At the r²SCAN level, the (010) face of Al3PAsSb in Cm, no. 8 (d_slab = 4.1 Å) shows an ionization potential of 5.80 eV.
According to GGA-PBE, PbSO3 in P21/m has a volume of 15.4 Å³ per atom. Experimentally, it has a volume of 14.77 Å³/atom (diffraction).
At the r²SCAN level, a P-on-Si substitution (site 6 of 8) in tin silicide SnSi2 in Cm, no. 8 (P doping level: 6.25%) shows a density of states within about 0.4 eV of the Fermi level of 0.138 states/eV per atom.
At the r2SCAN+D3(BJ) level, the (001) face of lead germanide PbGe5 in C2/m, no. 12 (d_slab = 9.8 Å) shows a density of states within about 0.2 eV of the Fermi level of 0.301 states/eV per atom.
At the GGA-PBEsol level, the (100) face of HfTi3 intermetallic in Imm2, no. 44 (d_slab = 9.0 Å) shows a density of states within about 0.2 eV of the Fermi level of 1.121 states/eV per atom.
According to GGA-PBEsol, TiTa2Co9 intermetallic in P3m1, no. 156 has an energy of formation of -0.20 eV per atom.
According to MACE-MPA-0 (machine-learned potential), Co10Ag3Pd in Pm has a shear modulus (Hill average) of 70.03 GPa, a Young's modulus (Hill average) of 182.9 GPa, a highest zone-centre vibration of the computed cell of 276.9 cm⁻¹, an energy of mixing from Co5Pd2 and Co5Ag2 in the R-3m structure of 3.209 meV/atom, a Poisson's ratio (Hill average) of 0.306 and a longitudinal speed of sound in a polycrystal of 5.180 km/s.
According to revTPSS, a S-on-N substitution (site 5 of 5) in Ta4W2CN5 in Pm, no. 6 (1 out of 10) (remark: doubtful: it includes the strain energy of another functional's geometry) has a substitution energy of 2.71 eV.
According to GGA-PBEsol, a neutral O vacancy in spinel cobalt(II,III) oxide (calculated in a cell of 28 atoms) has a mean outward shift of the defect site's first shell of neighbours of -0.080 Å and a largest shift of a host atom of 0.131 Å.
According to GGA-PBEsol, a (001)-oriented film of lithium bromide (thickness of about 14 Å, with substitution of the outermost Li by Ag) has a theoretical band gap of 1.00 eV.
At the GGA-PBEsol level, the tantalum vanadium nitride TaVN2 in P-6m2, no. 187 shows a lattice constant a of 2.837 Å, a lattice constant c of 5.490 Å, a density of 11.28 g/cm³, a mean distance to the nearest neighbour of 2.112 Å and a shortest distance between two atoms of 2.086 Å.
According to GGA-PBE, Cu substituting for Fe in FePt2Ni in P4/mmm (12.5% Cu) has a lattice constant a of 3.859 Å, a lattice constant c of 3.686 Å, a mean distance from the doped site to its 12 nearest neighbours of 2.707 Å and a change in volume per atom of -0.229 %.
According to GGA-PBEsol, anti-CdCl2-type Cs2O in R-3m has a volume of 33.8 Å³ per atom. As measured, it has a volume of 33.10 Å³/atom (diffraction).
At the RPBE level, a (001) film of Ta2WSi6 (about 13 Å thick ({0001} on the underlying hexagonal axes), with V for the outermost Ta) shows a work function of 4.19 eV.
According to r²SCAN, NaLiTaNbO6 in R3, no. 146 (remark: doubtful) has a hole mass (harmonic mean over directions) of 2.435 m_e.
At the HSE06@PBE level, a 2D sheet of orthorhombic germanium monosulfide (number of layers: 4) shows an ionization potential of 5.26 eV. Measurements on GeS (orthorhombic (GeS-type, Pnma)) find an ionisation energy of 5.7 eV (photoemission).
At the r2SCAN+D3(BJ) level, a S-on-Se substitution in 1T-titanium diselenide in P-3m1, no. 164 (1 out of 18) shows a density of states within about 0.4 eV of the Fermi level of 0.275 states/eV per atom.
At the GGA-PBEsol level, the (010) surface of Ba3Al2Si2 in Immm (7.5 Å film) shows a density of states within about 0.2 eV of the Fermi level of 0.760 states/eV per atom.
At the GGA-PBE level, the (010) face of monoclinic gallium(III) selenide (d_slab = 18.0 Å) shows an electron affinity of 4.23 eV.
At the GGA-PBE level, a Mg-on-Sc substitution in scandium titanium oxide Sc2Ti2O7 in C2/m, no. 12 (Mg doping level: 16.7%) shows a theoretical widest gap near the Fermi level of 3.566 eV and a theoretical gap between filled and empty levels of 0.000 eV.
According to DFT-LDA, the (11-20) face of Al2PAs in R3m, no. 160 (d_slab = 7.9 Å) has an ionization potential of 5.73 eV.
At the GGA-PBEsol level, the (11-20) surface of CdZnS2 in P3m1 (3.9 Å film) shows an ionization potential of 6.16 eV.
According to rVV10, a Re-on-Mo substitution in WMoS2Te2 in P-6m2, no. 187 (biaxially strained by -1.6% in the ordered crystal's own (0001) plane, 1 out of 4) has a substitution energy of 1.67 eV.
At the r²SCAN level, Fe4Ni intermetallic in Fmmm, no. 69 shows a net moment of 2.29 μB per atom. Experiment gives Fe0.8Ni0.2 (alloy) a saturation moment per atom of 2.22 μB.
At the GGA-PBE level, the (100) face of Ga2AlAs2Sb in Imm2, no. 44 (d_slab = 6.3 Å) shows an ionization potential of 4.82 eV.
At the GGA-PBE level, InAlPBi in Pmm2, no. 25 shows a density of states within about 0.4 eV of the Fermi level of 0.081 states/eV per atom.
According to HSE06@PBE, HfGeSi2O8 in Pmm2 has a theoretical widest gap near the Fermi level of 4.717 eV and a theoretical gap between filled and empty levels of 4.717 eV.
At the rev-vdW-DF2 level, a sheet of CdH2O2 in P-3m1 (1 layer) shows a cleavage energy of 0.47 J/m².
According to PBE0@PBE, a neutral Sb-on-Al antisite in indium aluminum antimonide InAlSb2 in R3m, no. 160 (calculated in a cell of 28 atoms) has a theoretical widest gap near the Fermi level of 1.440 eV and a theoretical gap between filled and empty levels of 1.440 eV.
At the PBE0@PBE level, Al2PSb in R3m, no. 160 shows a theoretical band gap of 1.75 eV.
At the GGA-PBEsol level, the (010) surface of Sn3SeTe2 in C2/m (13.1 Å film) shows a theoretical band gap of 0.34 eV.
At the SCAN level, LiPtGa2 intermetallic in Fm-3m, no. 225 shows a density of states within about 0.4 eV of the Fermi level of 0.223 states/eV per atom.